Simulation summary

compound & symmetry & system & functional & result & experiment \\
\hline
orthorhombic PtSi & Pnma, orthorhombic & - & GGA-PBE & net magnetic moment μ 0.00 μB/atom & - \\
monoclinic Fe₅Al & C2/m, monoclinic & - & r²SCAN & net magnetic moment μ 2.06 μB/atom & - \\
CsFe2As2 & I4/mmm & - & GGA-PBE & calculated density 5.58 g/cm3; decomposition energy (negative if stable) -22 meV per atom; cohesive energy Ec 3.59 eV atom⁻¹; density of states at the Fermi level 0.42 per eV per atom & - \\
trigonal MoNi₆Rh₂ & P3̄1m, trigonal & - & GGA-PBE & calculated density 9.82 g/cm3; cohesive energy Ec 5.12 eV atom⁻¹; density of states at the Fermi level 1.54 per eV per atom & - \\
tetragonal TiPt₄InSi & P4/mmm, tetragonal & - & r²SCAN & ΔHf -0.66 eV atom⁻¹ & - \\
cubic CaLaMgAg & F4̄3m, cubic & - & r²SCAN & net magnetic moment μ 0.00 μB/atom & - \\
LuNi4Sn & F-43m & - & r²SCAN & ΔHf -0.36 eV atom⁻¹ & - \\
orthorhombic AgFe₂OF₅ & Pmma, orthorhombic & - & r2SCAN+U & ΔHf -2.13 eV atom⁻¹ & - \\
trigonal Co₃NiH₂ & P3̄m1, trigonal & - & r2SCAN+rVV10 & net magnetic moment μ 0.98 μB/atom & - \\
La3ZrSb5 & P63/mcm & - & GGA-PBE & ΔHf -1.07 eV atom⁻¹ & - \\
Y5Pd2Pb & I4/mcm & - & GGA-PBE & atomic volume 26.5 A^3/atom & - \\
orthorhombic Rb₂AgTaS₄ & Fddd, orthorhombic & - & r2SCAN+rVV10 & calculated density 4.20 g/cm3; decomposition energy (negative if stable) 26 meV per atom; cohesive energy Ec 4.37 eV atom⁻¹ & - \\
hexagonal In₃TaS₂ & P6̄m2, hexagonal & - & r2SCAN+rVV10 & ΔHf -0.67 eV atom⁻¹ & - \\
tetragonal Li₃BN₂ & I4̄2d, tetragonal & - & r²SCAN & ΔHf -0.56 eV atom⁻¹ & Li3BN2 (P42/mnm): formation enthalpy -534 kJ/mol (give or take 0.029) \\
monoclinic RbBi₂F₇ & C2/m, monoclinic & - & r2SCAN+rVV10 & atomic volume 14.6 A^3/atom & - \\
NbCuSiH & P4/nmm & - & r²SCAN & calculated density 6.92 g/cm3; cohesive energy Ec 4.56 eV atom⁻¹; density of states at the Fermi level 0.33 per eV per atom & - \\
tetragonal NpPt₁₅Al₄ & P4/m, tetragonal & species: Si & r²SCAN & energy released on reacting with solid Si 1.99 eV per Si atom; first-step silicon uptake by weight of starting material 1.7 % & - \\
tetragonal Li₂BaOs₂O₇ & I4/mmm, tetragonal & - & r2SCAN linear response, Monte Carlo & AFM transition temperature T_N from linear-response Jij 616 K & - \\
tetragonal KAu₄In₄ & I4/m, tetragonal & - & r²SCAN & calculated density 9.07 g/cm3; cohesive energy Ec 2.99 eV atom⁻¹; density of states at the Fermi level 0.21 per eV per atom & - \\
CaCrHO2 & P42/mnm & - & r2SCAN+rVV10 & ΔHf -2.13 eV atom⁻¹ & - \\
cubic V₂SiO₄ & Fd3̄m, cubic & double counting: following, kelvin: 600 & PBEsol+DMFT at 600 K & magnetic-ion PDOS normalized to the total DOS at the poorer DMFT gap edge (0 when the gap is absent or determined by a wide band) 93 % & - \\
orthorhombic LaNi₃B & Imma, orthorhombic & - & r²SCAN & calculated density 7.55 g/cm3; decomposition energy (negative if stable) -39 meV per atom; cohesive energy Ec 5.25 eV atom⁻¹; density of states at the Fermi level 0.52 per eV per atom & - \\
monoclinic Al₃PSe₃ & Pc, monoclinic & - & DD-RSH-CAM with spin-orbit coupling & theoretical band gap 2.74 eV & - \\
tetragonal Cs₃CrO₄F & I4/mcm, tetragonal & - & GGA-PBE & theoretical Eg^dir 3.01 eV & - \\